Compound; Symmetry; lab value; Theory; Incompressibility [GPa]
CaZrAs; P4/nmm, tetragonal; -; r²SCAN; 73
Au₂(SeO₃)₂(SeO₄); Cmc2₁, orthorhombic; -; r2SCAN+rVV10; 43
Li₂TaO₃; Fddd, orthorhombic; -; r²SCAN; 122
SrCa2; Immm; -; r²SCAN; 16
Ti3TaAl2C2; P3m1; -; r²SCAN; 162
Ba₆CuN₂; C2/m, monoclinic; -; r2SCAN+rVV10; 13
braunite (Mn₇SiO₁₂); -; -; r2SCAN+U; 183
C₁₃H₁₄O₄; P1̄, triclinic; -; r2SCAN+rVV10; 14
Li₂In₂GeS₆; Cc, monoclinic; -; r²SCAN; 29
CaNiPtGe₂; I4̄m2, tetragonal; -; r²SCAN; 101
ScCo4Ru; F-43m; -; r²SCAN; 187
DyPd₂In; Fm3̄m, cubic; -; r²SCAN; 116
Ti₂FeRh₉; P4/mmm, tetragonal; -; r²SCAN; 250
TiNi5Ge; P4/mmm; -; r²SCAN; 189
Cu₂Ag₃Au₃; Immm, orthorhombic; -; r²SCAN; 132
HfCu₄Ag; F4̄3m, cubic; -; r²SCAN; 159
MgAgAs-type LuNiSb; -; -; r²SCAN; 106
Li₂Ba₂ThS₅; C2/m, monoclinic; -; r2SCAN+rVV10; 45
Ca₂RhGa; R3m, rhombohedral; -; r2SCAN+rVV10; 34
SrPd₂Au; R3̄m, rhombohedral; -; r²SCAN; 101
BaCoSn3; I4mm; -; r²SCAN; 55
Sc3Pd7; C2/m; -; r²SCAN; 150
NbFeAl; Imma; -; r²SCAN; 162
SbO(PO4); P212121; -; r²SCAN; 81
Mg₂HfO₄; Fd3̄m, cubic; -; r²SCAN; 157
Ba₂Cu₂GaF₁₂; P1̄, triclinic; -; r²SCAN; 66
Mg₂ZnSe₂S; Cmc2₁, orthorhombic; -; r²SCAN; 58
Zn2PtO4; P4322; -; r²SCAN; 179
K4CdV5O15Cl; P4; -; r²SCAN; 38
La2NiAuZn; P21/m; -; r²SCAN; 66
La₂Zr₂O₇; C2/m, monoclinic; La2Zr2O7 (Fd-3m): bulk modulus = 168 GPa (powder, synchrotron XRD in a diamond anvil cell); r²SCAN; 98
La2O2(CO3); Cmcm; -; r²SCAN; 115